{"formula": "hexagonal diamond Sn", "sg": "P63/mmc", "xc": "DFT-PBEsol", "lowest Γ-point phonon frequency excluding acoustic modes (imaginary reported as negative) [cm^-1]": 29.95}
{"formula": "tetragonal perovskite BTO", "xc": "DFT-PBEsol", "remark": "doubtful", "lowest Γ-point phonon frequency excluding acoustic modes (imaginary reported as negative) [cm^-1]": -102.1}
{"formula": "perovskite KTO", "xc": "DFT (LDA)", "lowest Γ-point phonon frequency excluding acoustic modes (imaginary reported as negative) [cm^-1]": 114.8, "average high-frequency dielectric constant": 5.471, "long-wavelength index of refraction (isotropic average)": 2.339, "optical birefringence (extraordinary minus ordinary)": 0.000, "measured": "electronic permittivity = 4.3 (single crystal, infrared reflectivity), refractive index = 2.24 (cubic perovskite, at 633 nm, 298 K)"}
{"formula": "antifluorite magnesium plumbide", "xc": "DFT-PBE", "lowest Γ-point phonon frequency excluding acoustic modes (imaginary reported as negative) [cm^-1]": 164.6}
{"formula": "Co₃S₄ (tricobalt tetrasulfide)", "sg": "Fd-3m", "case": "(001)-plane biaxial strain: +2.25%", "xc": "RPBE", "lowest Γ-point phonon frequency excluding acoustic modes (imaginary reported as negative) [cm^-1]": 114.7}
{"formula": "CoAgAl₂", "sg": "P4/mmm", "case": "(001)-plane biaxial strain: -3%", "xc": "PET-OMat-S (machine-learned potential)", "lowest Γ-point phonon frequency excluding acoustic modes (imaginary reported as negative) [cm^-1]": 74.38}
{"formula": "anatase TiO2", "sg": "I41/amd", "case": "-1% biaxial strain in the (110) plane", "xc": "DFT-PBEsol", "lowest Γ-point phonon frequency excluding acoustic modes (imaginary reported as negative) [cm^-1]": 140.0}
{"formula": "Pb₇S₂Se₅", "sg": "Immm", "xc": "PET-MAD-S 1.6 (machine-learned potential)", "lowest Γ-point phonon frequency excluding acoustic modes (imaginary reported as negative) [cm^-1]": -41.65}
{"formula": "TaN (tantalum mononitride)", "sg": "P6₃mc", "xc": "PET-MAD-S 1.6 (machine-learned potential)", "lowest Γ-point phonon frequency excluding acoustic modes (imaginary reported as negative) [cm^-1]": 110.5}
{"formula": "GeSnSe₄", "case": "nanosheet", "xc": "PET-OMAD-S (machine-learned potential)", "lowest Γ-point phonon frequency excluding acoustic modes (imaginary reported as negative) [cm^-1]": 62.83}
{"formula": "LaB₂", "sg": "P6/mmm", "case": "(11-20)-plane biaxial strain: +3%", "xc": "DFT-PBEsol", "lowest Γ-point phonon frequency excluding acoustic modes (imaginary reported as negative) [cm^-1]": 258.2}
{"formula": "NiCu₄Al₂", "sg": "R3m", "xc": "PET-OMat-S (machine-learned potential)", "lowest Γ-point phonon frequency excluding acoustic modes (imaginary reported as negative) [cm^-1]": 55.72}
{"formula": "InGaO3", "sg": "R-3", "case": "+2% biaxial strain in the (0001) plane", "xc": "r²SCAN+rVV10", "lowest Γ-point phonon frequency excluding acoustic modes (imaginary reported as negative) [cm^-1]": 135.4}
{"formula": "InScSTe₂", "case": "nanosheet", "xc": "DFT-PBEsol", "lowest Γ-point phonon frequency excluding acoustic modes (imaginary reported as negative) [cm^-1]": 22.68}
{"formula": "Hf₂SnSiO₈", "sg": "I-4m2", "case": "(100)-plane biaxial strain: +3%", "xc": "DFT-PBEsol", "lowest Γ-point phonon frequency excluding acoustic modes (imaginary reported as negative) [cm^-1]": -49.27, "average high-frequency dielectric constant": 4.439, "long-wavelength index of refraction (isotropic average)": 2.107}
{"formula": "NbMo", "sg": "Cmmm", "case": "+3% biaxial strain in the (100) plane", "xc": "PET-OMat-S (machine-learned potential)", "lowest Γ-point phonon frequency excluding acoustic modes (imaginary reported as negative) [cm^-1]": 169.8}
{"formula": "wurtzite GaAs", "sg": "P63mc", "xc": "DFT (LDA)", "lowest Γ-point phonon frequency excluding acoustic modes (imaginary reported as negative) [cm^-1]": 56.55}
{"formula": "SnSi₅C₄Ge₂", "sg": "P3m1", "xc": "SevenNet-0 (machine-learned potential)", "lowest Γ-point phonon frequency excluding acoustic modes (imaginary reported as negative) [cm^-1]": 47.51}
{"formula": "ReGe2", "sg": "I4/mmm", "xc": "DFT-r2SCAN", "lowest Γ-point phonon frequency excluding acoustic modes (imaginary reported as negative) [cm^-1]": 152.3}
{"formula": "GaSe", "case": "sheet, +1.5% biaxial strain in its plane", "xc": "DFT-PBEsol", "lowest Γ-point phonon frequency excluding acoustic modes (imaginary reported as negative) [cm^-1]": 52.49}
{"formula": "Na2TaNbO6", "sg": "R3", "case": "+1.5% biaxial strain in the (0001) plane, other dimensions held", "xc": "PET-OMat-S (machine-learned potential)", "lowest Γ-point phonon frequency excluding acoustic modes (imaginary reported as negative) [cm^-1]": 131.2}
{"formula": "anatase-type SnO2", "sg": "I41/amd", "case": "-3% biaxial strain in the (100) plane", "xc": "DFT-PBEsol", "lowest Γ-point phonon frequency excluding acoustic modes (imaginary reported as negative) [cm^-1]": 137.1, "average high-frequency dielectric constant": 4.002, "long-wavelength index of refraction (isotropic average)": 2.001, "measured": "unstrained SnO2 (rutile, P42/mnm): electronic permittivity = 3.92 (low temperature), refractive index = 2 (approximate)"}
{"formula": "RePdAgIn", "sg": "F-43m", "case": "fixed MnPdAgIn cell", "xc": "MACE-MPA-0 (machine-learned potential)", "lowest Γ-point phonon frequency excluding acoustic modes (imaginary reported as negative) [cm^-1]": 75.59}
{"formula": "SnSi₂Ge₃", "sg": "Imm2", "xc": "DFT-r2SCAN", "lowest Γ-point phonon frequency excluding acoustic modes (imaginary reported as negative) [cm^-1]": 73.40}